Computed values

* tongbaite (trichromium dicarbide): BLYP a 5.563 Å, cell parameter along the b axis 2.826 Å, lattice parameter c 11.577 Å; vs measured: a = 5.53 Å (oP20, on the paper's own axes)
* half-Heusler NiTiSb: BLYP a 6.048 Å; vs measured: a = 5.872 Å (diffraction)
* CaTiSiO5 (C2/c): PBE0 a 6.591 Å, cell parameter along the b axis 8.678 Å, lattice parameter c 7.040 Å, β 113.99 degrees
* beta-strontium carbodiimide: B3LYP a 4.014 Å, lattice parameter c 15.177 Å; vs measured: a = 3.973, c = 15.028 Å (293 K, diffraction)
* chalcopyrite copper indium selenide: optB86b-vdW a 5.824 Å, lattice parameter c 11.726 Å; vs measured: a = 5.782, c = 11.564 Å (chalcopyrite)
* zinc blende copper monochloride (F-43m): PBEsol a 5.296 Å; vs measured: a = 5.424 Å (experimental value quoted from Hull and Keen)
* zinc telluride: revPBE a 6.242 Å; vs measured: a = 6.089 Å
* cubic potassium metatantalate: vdW-DF-cx a 3.994 Å; vs measured: a = 3.989 Å (perovskite)
* CsSbSe2 (P2_1/c): HSE06 a 7.966 Å, cell parameter along the b axis 10.376 Å, lattice parameter c 7.423 Å, β 101.76 degrees
* rhombohedral germanium(II) telluride: PBE+D3 (remark: D3 may have made this false) a 4.218 Å, lattice parameter c 11.060 Å; vs measured: a = 4.165, c = 10.67 Å (rhombohedral distorted rocksalt, 309 K, hexagonal setting, neutron powder diffraction)
* GaPd2 (Pnma): revTPSS a 5.441 Å, cell parameter along the b axis 4.056 Å, lattice parameter c 7.771 Å; vs measured: a = 5.483, b = 4.056, c = 7.786 Å (295 K, diffraction, on the paper's own axes)
* CaB4O7 (P21/c): optB86b-vdW a 7.788 Å, cell parameter along the b axis 9.898 Å, lattice parameter c 14.425 Å, β 121.68 degrees
* LaNi (Cmcm): r2SCANh a 3.797 Å, cell parameter along the b axis 11.077 Å, lattice parameter c 4.338 Å; vs measured: a = 3.907, b = 10.81, c = 4.396 Å (on the paper's own axes)
* TiRh3 (Pm-3m): r2SCAN0 a 3.788 Å; vs measured: a = 3.823 Å (73 to 80 at% Rh, annealed 1500 C)
* α-thorium dicarbide (C2/c): OFR2 a 6.683 Å, cell parameter along the b axis 4.228 Å, lattice parameter c 6.689 Å, β 103.63 degrees; vs measured: a = 6.691, b = 4.231, c = 6.744 Å (monoclinic C2/c, powder, on the paper's own axes)
* InHg7S6Cl5 (P-1): HSE06 a 7.621 Å, cell parameter along the b axis 10.908 Å, lattice parameter c 14.108 Å, α 110.27 degrees, β 106.94 degrees, unit-cell parameter γ 91.23 degrees